PtNiCuAl<sub>2</sub> [P3m1] by PBEsol => calculated band gap 0.00 eV
niobium, Vac<sub>Nb</sub><sup>×</sup> center, 32-atom cell, from the pure elements by MEAM (force field) => formation energy 2.61 eV [experiment: Nb (bcc, Im-3m): vacancy formation energy 2.6 eV (positron annihilation)]
Hf5ZrN6 [P2/m] by PBEsol => density of states within about 0.4 eV of the Fermi level 0.293 states/eV per atom
rock-salt SrSe [Fm-3m], (110) surface, 15.4 Å film by PBEsol => ionization potential 4.12 eV
Al<sub>4</sub>P<sub>2</sub>AsSb(11-20) surface [R3m], 4.1 Å film by HSE06 => calculated band gap 2.66 eV
IrPtGe2 [Pmn21], (100) surface, 5.5 Å film by PBEsol => density of states within about 0.4 eV of the Fermi level 0.471 states/eV per atom
Heusler Co<sub>2</sub>FeSi, Vac<sub>Co</sub><sup>×</sup> center, 32-atom cell by LDA (remark: doubtful) => density of states within about 0.4 eV of the Fermi level 0.851 states/eV per atom, spin polarisation near the Fermi level -46.37 %
platinum dibismuthide [P31m] by PBEsol => density of states within about 0.2 eV of the Fermi level 0.402 states/eV per atom
indium antimonide(110) surface, 4.6 Å film by RPBE (remark: doubtful: it includes the strain energy of another functional's geometry) => surface energy 0.22 J/m2
CoCu(001) surface [P2/m], 18.2 Å film by PBE => work function 4.75 eV
GeAsSe [Pnna], free-standing 2D crystal, 3 layers by r2SCAN+D3(BJ) => electron effective mass 0.79 m_e
titanium dioxide(001) surface [Pnma], 4.5 Å film by PBEsol => ionization potential 6.43 eV [experiment: TiO2 (P42/mnm): ionisation energy 7.36 eV (single crystal, (001) face, photoelectron spectroscopy)]
Al<sub>2</sub>BAs<sub>3</sub>(11-20) surface [P3m1], 7.6 Å film by PBE (remark: doubtful: it includes the strain energy of another functional's geometry) => surface energy 0.50 J/m2
MoTe2 [P21/m], neutral Mo vacancy (site 1 of 2), 24-atom cell by PBE+D3(BJ) => density of states within about 0.4 eV of the Fermi level 0.470 states/eV per atom
SnGe<sub>2</sub>N<sub>4</sub> [P2<sub>1</sub>/m] by r2SCAN => bulk modulus 171 GPa
PdNiGeSi(010) surface [Pmc2<sub>1</sub>], 17.7 Å film by PBE => work function 4.28 eV
Ba<sub>2</sub>S<sub>3</sub> [I4<sub>1</sub>md] by HSE06 => calculated widest gap near the Fermi level 2.624 eV, calculated gap between filled and empty levels 2.624 eV
rock-salt LaTe [Fm-3m] by PBEsol => volume 32.6 Å³/atom [experiment: volume 32.91 Å³/atom (diffraction)]
Li2MgMn3O8 [R-3m] by PBE => largest spin moment on one atom 2.466 μB [experiment: Li2MgMn3O8 (cation-ordered cubic spinel, P4332): ordered moment 3 μB (powder, for Mn, 1.8 K, SQUID magnetisation isotherm up to 7 T)]
NiAl<sub>2</sub> [P-3m1] by PBEsol => density of states within about 0.4 eV of the Fermi level 0.445 states/eV per atom
CuPt-ordered AlGaAs<sub>2</sub>(11-20) surface, 12.2 Å film by WC (remark: doubtful: it includes the strain energy of another functional's geometry) => surface energy 0.77 J/m2
Ge3SSeTe [Cm], (010) surface, 4.0 Å film by PBE => mean distance to the nearest neighbour 2.536 Å, distance between the film's outermost nuclei 2.752 Å, shortest distance between two atoms 2.416 Å
HfSSe [C2/m], free-standing 2D crystal, 3 layers by LDA => electron affinity 5.51 eV
ScSi<sub>2</sub>TaO<sub>8</sub> [I-4m2], Al<sub>Si</sub> center (site 1 of 2), 25% Al by PBEsol => calculated widest gap near the Fermi level 3.345 eV, calculated gap between filled and empty levels 0.000 eV